{"compound": "orthorhombic Hf2ZrC3", "space_group": "#71", "method": "r2SCAN", "ΔH_f [eV atom⁻¹]": -1.05}
{"compound": "CsRbSc4Hf6N12", "space_group": "P2/m", "method": "PBEsol", "ΔH_f [eV atom⁻¹]": -1.73}
{"compound": "tetragonal NaAlC", "space_group": "#129", "method": "HSEsol", "ΔH_f [eV atom⁻¹]": 0.13}
{"compound": "monoclinic Na3VCl6", "space_group": "#5", "method": "HSE06", "ΔH_f [eV atom⁻¹]": -1.84}
{"compound": "cubic Th8N", "space_group": "#225", "system": "without spin polarization", "method": "r2SCAN", "ΔH_f [eV atom⁻¹]": -0.32}
{"compound": "monoclinic Ni2Fe3RhO8", "space_group": "#12", "method": "r²SCAN+U", "ΔH_f [eV atom⁻¹]": -1.47}
{"compound": "tetragonal Sr2Ru2Al2B", "space_group": "#139", "method": "r2SCAN", "ΔH_f [eV atom⁻¹]": -0.44}
{"compound": "Li2GeI4", "space_group": "R-3m", "method": "r²SCAN+rVV10", "ΔH_f [eV atom⁻¹]": -0.88}
{"compound": "Rh4GaGeAs2", "space_group": "Pm", "method": "r²SCAN+rVV10", "ΔH_f [eV atom⁻¹]": -0.60}
{"compound": "orthorhombic Ba2Nb2O7", "space_group": "#36", "method": "PBEsol", "ΔH_f [eV atom⁻¹]": -2.99}
{"compound": "triclinic Ti16Ge8O47Se", "space_group": "#1", "method": "HSE06", "ΔH_f [eV atom⁻¹]": -2.62}
{"compound": "Na3SbO4", "space_group": "P2/c", "method": "r2SCAN", "ΔH_f [eV atom⁻¹]": -1.83, "expt.": "Na3SbO4 (phase not stated): formation enthalpy = -352 kcal/mol, or -1.91 eV/atom (298 K)"}
{"compound": "hexagonal BaFe2Al9", "space_group": "#191", "method": "r2SCAN", "ΔH_f [eV atom⁻¹]": -0.27}
{"compound": "orthorhombic Li2MgMnSc2O6", "space_group": "#70", "method": "r²SCAN+U", "ΔH_f [eV atom⁻¹]": -3.03}
{"compound": "orthorhombic tin dioxide", "space_group": "#60", "method": "r²SCAN+rVV10", "ΔH_f [eV atom⁻¹]": -1.94, "expt.": "SnO2 (cassiterite, P42/mnm): formation enthalpy = -580.74 kJ/mol (298 K)"}
{"compound": "LuSn2NbO6", "space_group": "R3", "method": "r2SCAN", "ΔH_f [eV atom⁻¹]": -2.47}
{"compound": "hexagonal Pt6Cu2B", "space_group": "#189", "method": "r2SCAN", "ΔH_f [eV atom⁻¹]": -0.10}
{"compound": "trigonal BaTi15C12O6", "space_group": "#162", "method": "r2SCAN", "ΔH_f [eV atom⁻¹]": -1.66}
{"compound": "monoclinic TaSbO4F2", "space_group": "#12", "method": "r2SCAN", "ΔH_f [eV atom⁻¹]": -2.48}
{"compound": "trigonal bismuth telluride", "space_group": "#165", "method": "optB88-vdW", "ΔH_f [eV atom⁻¹]": -0.21, "expt.": "Bi2Te3 (R-3m): formation enthalpy = -79.21 kJ/mol (powder, 298 K, EMF of concentration cells)"}
{"compound": "orthorhombic indium sulfide", "space_group": "#60", "method": "PBEsol", "ΔH_f [eV atom⁻¹]": -0.56, "expt.": "In2S3 (I41/amd): formation enthalpy = -360 kJ/mol (298 K, thermochemical tables)"}
{"compound": "triclinic PrAg16Ga8Al7Se32", "space_group": "#1", "method": "HSEsol", "ΔH_f [eV atom⁻¹]": -0.67}
{"compound": "orthorhombic BaIrSb2", "space_group": "#63", "method": "r²SCAN+rVV10", "ΔH_f [eV atom⁻¹]": -0.79}
{"compound": "LuIn3", "space_group": "Pm-3m", "method": "r2SCAN", "ΔH_f [eV atom⁻¹]": -0.42}
{"compound": "rhombohedral Mn6Co13", "space_group": "#148", "method": "r2SCAN", "ΔH_f [eV atom⁻¹]": -0.14}
{"compound": "monoclinic Mg2Zn9GeF24", "space_group": "#12", "method": "HSE06", "ΔH_f [eV atom⁻¹]": -2.64}
{"compound": "Hf32O15N32", "space_group": "P1", "method": "r2SCAN", "ΔH_f [eV atom⁻¹]": -2.41}
{"compound": "La2Sc2O5", "space_group": "Imma", "method": "r2SCAN", "ΔH_f [eV atom⁻¹]": -3.46}
{"compound": "tetragonal yttrium oxytelluride", "space_group": "#139", "method": "HSE06", "ΔH_f [eV atom⁻¹]": -3.14}
{"compound": "Mn2Rh2Sb", "space_group": "P4/nmm", "method": "r2SCAN", "ΔH_f [eV atom⁻¹]": -0.46}
{"compound": "tetragonal BaThTa4Si4C2", "space_group": "#123", "method": "r2SCAN", "ΔH_f [eV atom⁻¹]": -0.55}
{"compound": "O1-CoO2", "space_group": "P-3m1", "method": "r2SCAN", "ΔH_f [eV atom⁻¹]": -1.00}